First-principles data

Compound	Space group	Case	Method	Remark	Result	experiment
Mg2GeO2Se2	Cm	-4.5% uniaxial strain along [010]	vdW-DF-C09	-	CBM effective mass 0.27 m₀	-
lonsdaleite silicon	-	-	HSE06	-	theoretical minimum direct energy gap 1.722 eV	Si (Fd-3m): smallest direct gap 3.5 eV (298 K, at zone centre)
SrAl2Ag	P4/mmm	-	PET-OMat-S (machine-learned potential)	-	compression modulus 47 GPa	-
AuCuO4Br2	-	2D form	PBE	-	reciprocal of the direction-averaged inverse hole effective mass 0.840 m₀	-
Pb2Sn4S3Se3	P2/m	+0.8% biaxial strain in the (001) plane	MACE-MPA-0 (machine-learned potential)	-	strain energy 0.576 meV/atom; direction-averaged in-plane stress σip (positive for tension) 0.421 GPa	-
delta-tungsten mononitride	P-6m2	-	PBE	-	near-Fermi-level density of states (DOS, window half-width ≈ 0.2 eV) 0.500 states/eV per atom; ⟨vF⟩ 7.180 10⁵ m/s	-
α-tungsten monoboride	I41/amd	-1.6% biaxial strain in the (001) plane	PBEsol	-	V/N 10.1 Å^3/atom	unstrained WB (I41/amd): volume 10.27 Å³/atom (diffraction)
WMoN2	P3m1	P3m1 order with 6% unlike pairs	r2SCAN	-	lattice parameter a 2.848 angstrom; unit cell dimension c 23.02 angstrom; mass density 12.64 g/cm^3; mean nearest-neighbour distance 2.159 angstrom	-
Sc3CoB2C2	Imm2	+1% biaxial strain in the (010) plane	PBEsol	-	distance from Co to its farthest first-shell neighbor 2.059 angstrom; strain component in the direction normal to (010) -1.071 %	-
zinc blende boron phosphide	-	-2.4% biaxial strain in the (110) plane	LDA	-	strain energy 20.51 meV/atom; direction-averaged in-plane stress σip (positive for tension) -11.84 GPa	-
theta-alumina	-	+1% uniaxial strain along [010]	PET-OMAD-S (machine-learned potential)	without LO-TO splitting	top zone-centre optical mode 807 cm^-1	unstrained Al2O3 (corundum, R-3c): highest zone-centre phonon 751 cm⁻¹ (ceramic, Raman backscattering)
cubic MgPb2TeO6	-	-	PBEsol	-	CBM effective mass 0.47 m₀	-